According to DFT-PBEsol, AsGa$_{2}$Al$_{2}$N$_{5}$ in R3m, No. 160 has a volume of 11.7 Å³ per atom.

According to DFT-PBEsol, PbCs$_{2}$BrI$_{3}$ in Immm, No. 71 ((001) in-plane biaxial strain of +1.6%) has a volume of 50.5 Å³ per atom.

According to SevenNet-l3i5 (machine-learned potential), anatase-type SnO2 in I41/amd has a volume of 14.2 Å³ per atom. Experiment gives SnO2 (P42/mnm) a volume of 11.92 Å³/atom (diffraction).

At the AM05 level, Ti3NbC2N2 in Cmmm shows a volume of 9.9 Å³ per atom.

At the rSCAN level, Be$_{3}$Sb$_{2}$ in P$\bar{3}$m1, No. 164 shows a volume of 17.2 Å³ per atom.

At the DFT-r2SCAN level, ordered Sn$_{0.5}$Ge$_{0.5}$ in R$\bar{3}$m, No. 166 shows a volume of 29.1 Å³ per atom.

According to optB88-vdW, GaZnSrN in P4/nmm, No. 129 has a volume of 18.9 Å³ per atom.

According to DFT-r2SCAN, AgCuCdSnS4 in I-4 has a volume of 22.8 Å³ per atom.

At the DFT-HSE06 level, LaRbSSe in R3m, No. 160 shows a volume of 32.4 Å³ per atom.

At the optB86b-vdW level, Zn$_{2}$Ni$_{2}$La$_{4}$BC in I4/mmm, No. 139 shows a volume of 21.4 Å³ per atom.

According to DFT-r2SCAN, LaTiAs in P4/nmm has a volume of 22.7 Å³ per atom.

At the DFT-PBEsol level, Hg4Se3Te in Cm shows a volume of 30.2 Å³ per atom.